Calculated properties

HISS+SOC predicts that In<sub>4</sub>Ga<sub>3</sub>P<sub>6</sub>Sb (R3m) has a theoretical band gap of 0.40 eV.
mBEEF predicts that Pd3Co (P63/mmc) (+1.5% biaxial strain in the (0001) plane, other dimensions held) has a density of states within about 0.2 eV of the Fermi energy of 1.140 states/eV per atom, a spin polarization near E<sub>F</sub> of -77.17 % and a maximum site-projected spin moment of 2.290 μB. Experimentally, unstrained Pd3Co (alloy, Fm-3m) has an ordered moment of 2 μB (for Co, neutron diffuse scattering).
mBEEF predicts that Ti<sub>2</sub>MoAl (P4/mmm) has a density of states within about 0.2 eV of the Fermi energy of 0.633 states/eV per atom and a mean magnitude of the group velocity on the Fermi surface of 3.739 10⁵ m/s.
HSE gives HfZr4Zn5 (P4/mmm) (+0.8% uniaxial strain along [100]) a density of states within about 0.2 eV of the Fermi energy of 0.196 states/eV per atom, an energy relative to the unstrained structure of 0.245 meV atom⁻¹ and a σ (uniaxial, tension positive) of 0.573 GPa.